compound & symmetry & system & functional & E$_{form}$ [eV atom⁻¹] & observed \\
\hline
titanium niobium selenide TiNb$_{3}$Se$_{6}$ & P6$_{3}$22 & - & r²SCAN+rVV10 & -1.18 & - \\
yttrium rhodium osmium sulfide YRhOsS$_{5}$ & C2/m & - & r²SCAN+rVV10 & -1.06 & - \\
CuAu2GeP2 & Cc & - & r²SCAN+rVV10 & 0.03 & - \\
orthorhombic CaMnO$_{3}$ & - & - & r²SCAN+U & -2.54 & formation enthalpy = -1238 kJ/mol, or -2.566 eV/atom (powder) \\
zinc indium hafnium nitride ZnInHfN$_{3}$ & P3m1 & - & DFT (r2SCAN) & -0.76 & - \\
ClMnO & P2$_{1}$/m & - & r²SCAN+rVV10 & -1.82 & - \\
CuMg2GaS4 & I-42m & - & DFT (r2SCAN) & -1.16 & - \\
hafnium zirconium nitride Hf$_{4}$Zr$_{3}$N & C2 & - & DFT (r2SCAN) & -0.51 & - \\
gallium aluminum oxide Ga$_{3}$AlO$_{3}$ & P2$_{1}$/c & - & DFT (r2SCAN) & -1.87 & - \\
strontium zirconium oxide SrZrO$_{3}$ & C2/c & - & DFT (r2SCAN) & -3.36 & SrZrO3 (Pnma): formation enthalpy = -1767.3 kJ/mol (298 K) \\
niobium sulfide Nb$_{2}$S$_{5}$ & R-3m & - & r²SCAN+rVV10 & -0.87 & - \\
CuCl2 & I-42d & - & r²SCAN+U & -0.65 & CuCl2 (C2/m): formation enthalpy = -220.1 kJ/mol (298 K) \\
TiNb3PS5 & P21 & - & DFT (r2SCAN) & -1.33 & - \\
AlC$_{4}$NSi$_{4}$ & R3m & - & DFT (r2SCAN) & -0.54 & - \\
Ba2Sr3Si7 & P-62m & - & DFT (r2SCAN) & -0.49 & - \\
gallium aluminum sulfide GaAlS$_{3}$ & P-3m1 & no spin & r²SCAN+rVV10 & -0.92 & - \\